Calculations on CdPbSe2 (R3m, rhombohedral) with PBE yield a calculated min. direct gap of 1.614 eV.
Calculations on rock-salt lithium chloride (Fm-3m, cubic) (uniaxially strained by -1% along [111]) with BLYP yield a lowest q = 0 optical phonon frequency ν_opt (minus sign if imaginary) of 122.5 cm⁻¹.
Calculations on YSc4N5 (R-3m, rhombohedral) with r2SCAN (remark: doubtful: it includes the strain energy of another functional's geometry) yield a formation energy of -2.14 eV per atom.
Experiment gives Fe3S4 (Fd-3m) an ordered moment of 3.25 μB (for Fe, on the octahedral site, the larger of the two, at 10 K, by neutron powder diffraction). Calculations on iron(II,III) sulfide (F-43m, cubic) with LDA+U yield a highest spin moment of any atom of 3.367 Bohr magnetons.
With MACE-MPA-0 (machine-learned potential), we obtain for Nb2ZrPb3O9 (P4mm, tetragonal) a cell volume per atom of 14.4 Å³ per atom.
Calculations on Pb5S3Te2 (I-4m2, tetragonal) with PBE yield a formation energy of -0.30 eV per atom.
Calculations on TiCrSb2 (P-3m1) with AM05 yield a calculated bandgap energy of 0.00 eV.
With PBE, we obtain for PbCdMg2 (Pmm2, orthorhombic) (biaxial ε_∥ = -3%, (100) plane) a mean biaxial stress (tension positive) of -0.056 GPa.
Calculations on BiNb2AsS4 (P-3m1) with WC yield a DOS near E_F (about ±0.2 eV) of 0.295 states/eV per atom.
Calculations on Bi3Al2In (I-4m2, tetragonal) with PBEsol (remark: without LO-TO splitting) yield a highest phonon wavenumber at q = 0 (without LO–TO splitting) of 292 cm⁻¹.
Experimentally, Nb2O5 (C2/m) has a volume of 14.64 Å³/atom (diffraction). Calculations on R-Nb2O5 (C2/m) with MACE-MPA-0+D3(BJ) (machine-learned potential) yield a cell volume per atom of 14.2 Å³ per atom.
With PBE+D3(BJ), we obtain for MoWS3Se (Cm, monoclinic) (biaxial ε_∥ = +1.5%, (100) plane) a hole conductivity effective mass (directional harmonic mean) of 0.676 m₀, a strain energy per atom of 6.395 meV/atom and a mean biaxial stress (tension positive) of 3.865 GPa.
With PBE, we obtain for Al6GaSb7 (R3m, rhombohedral) a m_e* of 0.07 m₀.
Calculations on a two-dimensional structure of molybdenum disulphide with revPBE yield an ionisation energy of 5.82 eV.
With r2SCAN, we obtain for Ni3Co3Li2C2 (P-4m2, tetragonal) (lattice fixed to that of Mg2Co3Ni3C2) a calculated bandgap energy of 0.00 eV.
With LAK, we obtain for Al3Zr4 (P6/mmm, hexagonal) (biaxial ε_∥ = -1.2%, (0001) plane) a DOS near E_F (about ±0.2 eV) of 0.442 states/eV per atom.
With PET-OMat-S (machine-learned potential), we obtain for In2B2P3Sb (Amm2) (remark: doubtful: it relaxed to a cell whose proportions differ from the given one's by over 8%) a lowest q = 0 optical phonon frequency ν_opt (minus sign if imaginary) of 40.91 cm⁻¹.
Calculations on SnTaScAs (Pmmn, orthorhombic) with LDA (remark: doubtful: it includes the strain energy of another functional's geometry) yield a formation energy of -0.43 eV per atom.
With PBE, we obtain for HgFeAl4Se8 (F-43m) (+2.25% biaxial strain in the (001) plane) a calculated bandgap energy of 0.00 eV.
Calculations on CoCrB2 (Pmn21, orthorhombic) with SevenNet-l3i5 (machine-learned potential) yield a bulk modulus B of 249 GPa.
With PET-OMAD-S (machine-learned potential), we obtain for HgMgS2 (Cm) a lowest q = 0 optical phonon frequency ν_opt (minus sign if imaginary) of 22.14 cm⁻¹.
Calculations on InKP2S7 (C2, monoclinic) with r2SCAN yield a m_e* of 1.29 m₀.
Calculations on Mo3NbS8 (P-6m2, hexagonal) (biaxial ε_∥ = +1.5%, (0001) plane) with LDA (remark: doubtful) yield a DOS near E_F (about ±0.4 eV) of 0.192 states/eV per atom.
With r2SCAN, we obtain for Ge3Si3N8 (Pm, monoclinic) a m_e* of 0.36 m₀.
With PBEsol, we obtain for Zn5S4Te (I-4m2, tetragonal) (biaxial ε_∥ = +1%, (001) plane) a calculated bandgap energy of 1.09 eV.
In the lab, Mg (P63/mmc) shows a volume of 23.79 Å³/atom (diffraction). With PBEsol+D3(BJ), we obtain for magnesium metal (Fm-3m, cubic) a cell volume per atom of 21.4 Å³ per atom.
With PBEsol, we obtain for TaZrPb2O6 (P4/mmm, tetragonal) (biaxial ε_∥ = -0.75%, (001) plane) a DOS near E_F (about ±0.2 eV) of 0.431 states/eV per atom, a strain energy per atom of 2.158 meV/atom and a mean biaxial stress (tension positive) of -2.986 GPa.
Calculations on TiGe (F-43m, cubic) with RPBE (remark: doubtful: the cell is unstable against strain in DFT) yield an elastic tensor component C11 of 49.24 GPa, an elastic tensor component C12 of 60.03 GPa and an elastic tensor component C44 of -9.12 GPa.
With PBEsol, we obtain for LiSbCr4O8 (Imm2, orthorhombic) a cell volume per atom of 10.8 Å³ per atom.
With PBEsol, we obtain for Cd4S3Se (Pm, monoclinic) a lowest q = 0 optical phonon frequency ν_opt (minus sign if imaginary) of 34.91 cm⁻¹.
Calculations on Nb4CdAlC2 (P-6m2) with MACE-MPA-0 (machine-learned potential) yield an elastic tensor component C44 of 71.09 GPa.
Calculations on Mo2NbGeSi5 (Cm, monoclinic) with PBEsol yield a formation energy of -0.52 eV per atom.